Simulation summary

LAK gives the (11-20) surface of GaAl2Sb3 (P3m1) (8.8 Å film) an ionization potential of 4.93 eV. PBEsol gives a (0001)-oriented surface of β-Ge3N4 (6.2 Å slab) an ionization potential of 6.28 eV. HSE06@PBE gives a (11-20)-oriented surface of trigonal Sn3Se2Te (P-3m1, trigonal) (8.7 Å slab) an ionization potential of 4.79 eV. BLYP+D3(BJ) predicts that a (11-20)-oriented surface of wurtzite CdSe (P6_3mc, hexagonal) (8.6 Å slab) has an ionization potential of 5.73 eV. As measured, CdSe (P63mc) has an ionisation energy of 6.62 eV (photoemission). HSE06 gives a (11-20)-oriented surface of rhombohedral HgZnSeTe (R3m, rhombohedral) (4.4 Å slab) an ionization potential of 6.00 eV. PBEsol gives the (010) surface of GaBO2S (Ima2) (18.0 Å film) an ionization potential of 6.22 eV. PBEsol gives the (110) surface of InGaN2 (I-42d) (6.8 Å film) an ionization potential of 5.37 eV. HSE06@PBE predicts that the (0001) surface of akimotoite (MgSiO3) (R-3) (18.3 Å film) has an ionization potential of 6.51 eV. PBE0@PBE gives the (001) surface of beta-TaNO (P21/c) (5.2 Å film) an ionization potential of 7.49 eV. rSCAN gives the (11-20) surface of NaYS2 (R-3m) (5.9 Å film) an ionization potential of 4.77 eV. LAK predicts that a (100)-oriented surface of orthorhombic Ga2AlSbAs2 (Imm2, orthorhombic) (8.3 Å slab) has an ionization potential of 5.01 eV. WC gives a (11-20)-oriented surface of rhombohedral CdSiN2 (R3m, rhombohedral) (9.5 Å slab) an ionization potential of 5.09 eV. PBE gives a (0001)-oriented surface of α-quartz SiO2 (P3_121, trigonal) (9.1 Å slab) an ionization potential of 8.10 eV. Measurements on SiO2 (amorphous) find an ionisation energy of 9.4 eV. PBEsol predicts that the (100) surface of HfTiO4 (C2/m) (15.4 Å film) has an ionization potential of 6.14 eV. PBE+D3(BJ) gives a 2D sheet of trigonal InGaSe2 (P-3m1, trigonal) (4-layer) an ionization potential of 5.47 eV. LDA predicts that a (001)-oriented surface of cubic RbF (Fm-3m, cubic) (5.5 Å slab) has an ionization potential of 5.99 eV. PBEsol predicts that a (110)-oriented surface of zinc-blende SiSn (8.6 Å film with H-terminated surfaces) has an ionization potential of 4.59 eV. LDA+U gives the (010) surface of TiGeO4 (Cmmm) (9.6 Å film) an ionization potential of 7.58 eV. PBE+D3(BJ) gives a sheet of Bi4S3Te3 (C2/m) (1 layer) an ionization potential of 5.46 eV. PBE predicts that a 2D sheet of monoclinic H4MgCdO4 (C2/m, monoclinic) (2-layer) has an ionization potential of 4.03 eV. HSE06 gives a sheet of WMoSe4 (Pmmn) (1 layer) an ionization potential of 5.59 eV. r2SCAN predicts that a sheet of Bi2Sb2SeS3Te2 (remark: doubtful) has an ionization potential of 6.11 eV. PBE0@PBE gives a (010)-oriented surface of orthorhombic MgCd3O4 (Amm2, orthorhombic) (13.0 Å slab) an ionization potential of 7.06 eV. LDA gives a 2D sheet of 3R-WS2 (4-layer) (remark: doubtful) an ionization potential of 4.85 eV. As measured, WS2 (R3m) has an ionisation energy of 5.74 eV (film, 1 layer).